Computed values

According to SevenNet-l3i5 (machine-learned potential), Pd₂AgSn₂ (P3m1) has an atomic volume of 20.1 Å3/atom.
According to PBE, SrSnS₃ (Amm2) (under an applied pressure of 3 GPa) has a longest Sn bond length in the first coordination shell of 2.613 Å and a (V − V0)/V0 of -5.097 %.
According to PBE, rutile MgF₂ has a wavenumber of the lowest-lying optical phonon at the Brillouin zone centre (negative if imaginary) of 92.20 cm-1, an average electronic part of the relative permittivity of 2.003, a long-wavelength index of refraction (isotropic average) of 1.415 and a birefringence Δn (ne − no) of 0.014. In experiments on it, the electronic permittivity is 1.9 (rutile), the refractive index is 1.39 (at 500 nm, wavelength approximate) and the size of the birefringence is 0.012 (single crystal, green light, optically positive).
According to PBE, BaClBr (P4/nmm) has an atomic volume of 33.1 Å3/atom.
At the WC level, 2H-CuInO₂ shows an atomic volume of 13.6 Å3/atom. When CuInO2 (R-3m) is measured, the volume is 13.60 Å³/atom (diffraction).
According to LDA, BiTe (R3̄m) (remark: doubtful: it includes the strain energy of another functional's geometry) has a relative energy vs. the P3̄m1 polymorph of 92.17 meV atom⁻¹.
According to r²SCAN, a free-standing 2D crystal of Bi₅SbSeTe₈ (biaxially strained in plane by +2%) has a mean NN distance of 3.083 Å, a vertical distance between the top and bottom atoms of 7.361 Å, a shortest bond length from Bi to its first coordination sphere of 3.063 Å and a longest Bi bond length in the first coordination shell of 3.263 Å.
According to PBEsol, Al3AsSb2 (Imm2) has an atomic volume of 26.9 Å3/atom.
According to HSE06@PBE, ZrO2 (Pca21) (-3.6% biaxial strain in the (100) plane) has a calculated lowest direct band-gap energy E_dir of 5.667 eV. Experimentally, unstrained ZrO2 (monoclinic, P21/c) has a smallest direct gap of 5.3 eV (electron energy loss spectroscopy).
At the MACE-MPA-0 (machine-learned potential) level, CuInW₂O₈ (P2) shows a Hill-averaged shear modulus GH of 38.44 GPa, a Hill-averaged Young's modulus of 103.6 GPa, a ν (Hill average) of 0.348, a longitudinal wave velocity of the polycrystalline aggregate of 4.666 km s⁻¹, a transverse wave speed cT in a polycrystalline solid of 2.254 km s⁻¹ and a θD^el of 326.5 K.
According to PET-OMat-S (machine-learned potential), Ag₇Mg (P6̄m2) has an atomic volume of 17.9 Å3/atom.
At the r²SCAN level, SnGe3 (P63mc) (+3% uniaxial strain along [0001]) shows an atomic volume of 26.3 Å3/atom.
At the PBEsol level, LiZnNbO4 (P4122) (+1.6% uniaxial strain along [001]) shows a lattice parameter along the a axis of 6.029 Å, a cell parameter along the c axis of 8.481 Å, a D_calc of 4.938 g/cm³, a mean NN distance of 1.931 Å, a shortest bond length from Nb to its first coordination sphere of 1.869 Å and a longest Nb bond length in the first coordination shell of 2.152 Å. In the lab, unstrained LiZnNbO4 (tetragonally distorted spinel, P4122) shows a = 6.082 Å.
According to HSE06@PBE, InGa₃Al₂N₆ (Pm) (uniaxially strained by +2% along [010]) has a calculated energy gap of 2.71 eV.
According to TPSS, SnPtS₂Te₂ (P2/m) (+1.5% (001) biaxial strain, out-of-plane dimension fixed) has a mean density of states in a window of roughly ±0.2 eV centred on EF of 0.198 states/eV per atom.
According to r²SCAN, tetragonal SrSnO₃ (I4/mcm) (+3% (100) biaxial strain, out-of-plane dimension fixed) has an effective mass of electrons of 0.28 m_0.